Simulation summary

CaCuAl (I4/mmm) | PET-OMat-S (machine-learned potential) | bulk modulus 47 GPa
Ca$_{3}$SeO$_{6}$ (R$\bar{3}$) | DFT-PBEsol | long-wavelength refractive index (mean over directions) 1.975 | birefringence (extraordinary less ordinary index) -0.001
Ta$_{2}$HfSnSe$_{8}$ (C2/m) | DFT (LDA) (remark: doubtful: it includes the strain energy of another functional's geometry) | energy of mixing from TaSnSe4 and TaHfSe4 in the P2/m structure 26.75 meV/atom
LuCoSi (P4/nmm) | DFT-PBEsol | lowest optical phonon at the zone centre (negative if imaginary) 100.5 cm⁻¹
AgTaNbMo$_{3}$ (Cmm2) | DFT-HSE06 | formation energy 0.15 eV/atom
Ga$_{2}$AlAsSb$_{2}$ (P3m1), under uniaxial strain of +1.5% in the [0001] direction | DFT-r2SCAN | lattice constant a 4.232 Å | lattice constant c 10.56 Å | density 4.915 g/cm³ | mean distance to the nearest neighbour 2.567 Å | shortest distance from Ga to its first shell of neighbours 2.474 Å | longest distance from Ga to its first shell of neighbours 2.684 Å
Na$_{2}$CdI$_{4}$ (I$\bar{4}$2m) | B3LYP+SOC (remark: without LO-TO splitting) | highest zone-center phonon 140 cm-1
TaAgZn$_{2}$ (P4mm) | HSE12 | volume 15.9 Å³/atom
In$_{2}$Al$_{3}$N$_{5}$ (R3m), under biaxial strain of +2% in the (0001) plane | DFT-r2SCAN | strain normal to the (0001) plane -0.911 %
Ge$_{5}$Si (P3m1), under uniaxial strain of -0.8% in the [0001] direction | DFT-HSE06 | calculated smallest direct gap 1.058 eV
InAl$_{2}$B$_{2}$N$_{5}$ (Imm2), under uniaxial strain of -3% in the [001] direction | DFT (LDA) | calculated smallest direct gap 2.367 eV
Nb2SbAu9 (P-3m1) | DFT-PBEsol | elastic constant C44 8.13 GPa | Poisson's ratio (Hill average) 0.475 | longitudinal speed of sound in a polycrystal 3.221 km/s | transverse speed of sound in a polycrystal 0.700 km/s | elastic Debye temperature 91.05 K
NaAuICl (R3m) | DFT (LDA) | calculated band gap 2.25 eV
CdS (R3m), under biaxial strain of +0.75% in the (0001) plane | DFT-HSE06 (remark: without LO-TO splitting) | highest zone-center phonon 293 cm-1 [expt.: CdS (F-43m): highest zone-centre phonon 246 cm⁻¹ (film, 4.1 nm, 100 K, in situ resonant Raman)]
GdSnN (P4/nmm) | DFT-PBEsol | volume 21.2 Å³/atom
NiPt (R$\bar{3}$m), under biaxial strain of +0.75% in the (10$\bar{1}$0) plane | DFT-PBEsol | magnetic moment 0.48 μB/atom [expt.: unstrained NiPt (disordered, Fm-3m): saturation moment per atom 0.25 μB (disordered, vibrating sample magnetometer)]
Ga$_{2}$AsSb (P4/nmm) | rMS-RPBEl | volume 21.3 Å³/atom
TiFeO$_{3}$ (R3c) | DFT-HSE06 | largest spin moment on one atom 3.590 μB [expt.: TiFeO3 (R-3): ordered moment 4 μB (for Fe, approximate, neutron diffraction)]
Ru2CoAl4 (R-3m), +1% uniaxial strain along [11-20] | DFT-PBEsol | lowest optical phonon at the zone centre (negative if imaginary) 99.88 cm⁻¹
Pb$_{3}$SnSeTe$_{3}$ (P4/mmm) | GAM | bulk modulus 32 GPa
MgCdGe$_{2}$As$_{4}$ (I$\bar{4}$) | DFT-HSE06 | calculated band gap 1.03 eV
AgBiF$_{4}$ (P4/mmm) | PBEsol+D4 | elastic constant C33 107.1 GPa | elastic constant C44 16.38 GPa | Poisson's ratio (Hill average) 0.362 | longitudinal speed of sound in a polycrystal 3.983 km/s | transverse speed of sound in a polycrystal 1.850 km/s | elastic Debye temperature 252.6 K
La$_{2}$TaNb$_{3}$Au$_{4}$ (C222) | DFT-PBEsol | formation energy -0.14 eV/atom
WRuIr2 (I-4m2) | HSE12s | lowest optical phonon at the zone centre (negative if imaginary) 103.8 cm⁻¹